Computed values

ordered HgTe0.5S0.5 (P4/mmm), at 1 GPa by GGA-PBEsol → density of states within about 0.2 eV of the Fermi level 0.449 states/eV per atom, mean Fermi velocity 7.058 10⁵ m/s
ordered Sn0.5Si0.5C (P63mc) by GW (G0W0 from PBE) → calculated smallest direct gap 2.836 eV
W4MoC5 (Cm), -1% uniaxial strain along [010] by r²SCAN → longest distance from W to its first shell of neighbours 2.206 Å, mean transverse strain 0.199 %
ordered CaCl1.5Br0.5 (P3m1) by HSE06@PBE → calculated smallest direct gap 6.531 eV
Fe (I4/mmm), -1% biaxial strain in the (001) plane by SCAN → calculated band gap 0.00 eV [measured: unstrained Fe (Im-3m): band gap 0 eV (a metal, no gap)]
O7Rb2Sb2V2 (P-3m1) by PBE+U → lattice constant a 6.035 Å, lattice constant c 8.707 Å
Hf3NbO8 (Pm-3m) by SCAN (remark: doubtful: the average over energy may be far from the value at the Fermi level itself, and can even change the other way) → density of states within about 0.4 eV of the Fermi level 0.331 states/eV per atom
AgNiSn (I4/mmm) by PET-OMat-S (machine-learned potential) → formation energy -0.01 eV per atom